Within GGA-PBE, Sr2SI2 in Ibam is found to have a calculated band gap of 3.14 eV.

Within PET-OMat-S (machine-learned potential), HfWN2 in P-6 is found to have a bulk modulus of 286 GPa.

Within LDA (VWN), ZrPtS4 in P2/m (-1.5% (100) biaxial strain) is found to have a calculated smallest direct gap of 0.663 eV.

Nb3WO8 in C2/m was studied in GGA-PBEsol, where its lattice constant a equals 9.891 Å, its lattice constant b equals 5.640 Å, its lattice constant c equals 4.939 Å, its density equals 7.117 g/cm³, its mean distance to the nearest neighbour equals 1.999 Å and its β of the conventional cell equals 90.21 °.

Within MACE-MPA-0 (machine-learned potential), VZr in Pm-3m (-1.2% uniaxial strain parallel to [001]) is found to have an energy relative to the unstrained cell of 0.735 meV/atom and a uniaxial stress, positive in tension of -1.054 GPa.

Within SevenNet-0 (machine-learned potential), gold in Im-3m is found to have an elastic constant C11 of 114.0 GPa, an elastic constant C12 of 131.5 GPa and an elastic constant C44 of 22.11 GPa.

Within HSEsol, an atomically thin sheet of GeSb2S4 is found to have a calculated band gap of 0.41 eV.

Na3Cl2Br in P-6m2 was studied in r²SCAN, where its mean electron effective mass equals 0.40 electron masses.

Within DFT-LDA, willemite-II Si3N4 in I-43d (remark: without LO-TO splitting) is found to have a highest zone-center phonon frequency of 941 cm⁻¹. As measured, Si3N4 (beta, P63/m) has a highest zone-centre phonon of 1045 cm⁻¹ (ceramic, 300 K, micro-Raman).

Within GGA-PBE, Ir3RhAl4 in Im-3m is found to have a volume of 13.7 Å³ per atom.

Within r²SCAN, ZrTi3N4 in Cmmm (+2% uniaxial strain parallel to [100]) is found to have a volume of 10.4 Å³ per atom.

Within GGA-PBE, Ni3CdGe4O8 in Pm (remark: not the ground state) is found to have a formation energy of -0.78 eV per atom.

ScHf2Nb in Pmm2 was studied in SevenNet-0 (machine-learned potential) (remark: doubtful: it relaxed to a cell whose proportions differ from the given one's by over 8%), where its shear modulus (Hill average) equals 12.57 GPa, its Young's modulus (Hill average) equals 36.12 GPa, its Poisson's ratio (Hill average) equals 0.436, its longitudinal speed of sound in a polycrystal equals 3.427 km/s, its transverse speed of sound in a polycrystal equals 1.151 km/s and its elastic Debye temperature equals 139.9 K.

LaCrO3 in Pnma was studied in r²SCAN (remark: not the ground state), where its largest spin moment on one atom equals 2.405 μB. When it is measured, the ordered moment is 2.5 μB (orthorhombic perovskite, for Cr, neutron diffraction).

Within r²SCAN, La2GaAlO6 in R-3 is found to have a volume of 11.4 Å³ per atom.

In2TeSe in R3m (-3% (0001) biaxial strain) was studied in PBE+D3(BJ), where its volume equals 30.9 Å³ per atom.

Cu2ZnPbS4 in I-42m was studied in GGA-PBEsol, where its volume equals 20.2 Å³ per atom.

Within rigid-ion Morse (force field), MgZnGeO4 in I212121 is found to have a volume of 12.2 Å³ per atom.

Within GGA-PBE, a sheet of ZrS2 is found to have a calculated band gap of 1.14 eV.

Within r²SCAN, Li4Co3OF8 in Cm (+1% biaxial strain in the (100) plane) is found to have a lattice constant a of 9.535 Å, a lattice constant b of 2.848 Å, a lattice constant c of 11.40 Å, a density of 4.083 g/cm³, a mean distance to the nearest neighbour of 2.001 Å and a shortest distance from F to its first shell of neighbours of 1.939 Å.

Within PET-MAD-S 1.6+D3(BJ) (machine-learned potential), GaBNAs in P-6m2 (remark: without LO-TO splitting) is found to have a highest zone-center phonon frequency of 917 cm⁻¹.

Within GGA-PBE, SmFe2Sb2 in I4/mmm is found to have a formation energy of -0.27 eV per atom.

Within PET-OMAD-S (machine-learned potential), fcc rhodium metal is found to have a longitudinal speed of sound in a polycrystal of 6.355 km/s, a transverse speed of sound in a polycrystal of 3.745 km/s and an elastic Debye temperature of 519.2 K. When it is measured, the longitudinal speed of sound is 6194 m/s (fcc), the transverse speed of sound is 3470 m/s, or 3.47 km/s and the Debye temperature is 478 K (from elastic constants).

Within GGA-PBE, Ge3Si5C4 in Pm (-0.8% (100) biaxial strain) (remark: doubtful) is found to have an energy relative to the unstrained cell of 0.951 meV/atom.

Tl2MnCoBr6 in P-3m1 was studied in GGA-PBE, where its lattice constant a equals 7.467 Å, its lattice constant c equals 6.344 Å, its density equals 5.432 g/cm³, its mean distance to the nearest neighbour equals 2.783 Å, its shortest distance from Tl to its first shell of neighbours equals 3.484 Å and its longest distance from Tl to its first shell of neighbours equals 3.752 Å.

Within GGA-PBE, PtPb in P63/mmc is found to have a density of states within about 0.2 eV of the Fermi level of 0.520 states/eV per atom and a mean Fermi velocity of 7.503 10⁵ m/s.

Within GGA-PBE, FeCo3PtNi3 in P4mm (-1% uniaxial strain parallel to [001]) is found to have a density of states within about 0.2 eV of the Fermi level of 1.044 states/eV per atom, a spin polarisation near the Fermi level of -65.71 %, a largest spin moment on one atom of 2.772 μB, an energy relative to the unstrained cell of 0.623 meV/atom and a uniaxial stress, positive in tension of -1.639 GPa.

HfWTi2O8 in Pmmm (+1.6% (001) biaxial strain) was studied in GGA-PBEsol, where its lattice constant a equals 3.065 Å, its lattice constant b equals 6.707 Å, its lattice constant c equals 6.683 Å, its density equals 7.084 g/cm³, its mean distance to the nearest neighbour equals 2.003 Å and its shortest distance from W to its first shell of neighbours equals 1.979 Å.

2H-silicon carbide in P63mc (input structure: wurtzite (B4)) was studied in GGA-PBE, where its volume equals 10.6 Å³ per atom. Experimentally, it has a volume of 10.34 Å³/atom (diffraction).

Within LAK, rock-salt indium nitride in Fm-3m is found to have a calculated smallest direct gap of 1.289 eV. Experiment gives InN (P63mc) a band gap of 0.7 eV (300 K, direct).

Within PET-OMat-S (machine-learned potential), InAlN2 in Cm (-0.75% uniaxial strain parallel to [010]) is found to have a volume of 13.1 Å³ per atom.

titanium orthosilicate in Pnc2 was studied in r²SCAN, where its hole mass (harmonic mean over directions) equals 1.488 m_e.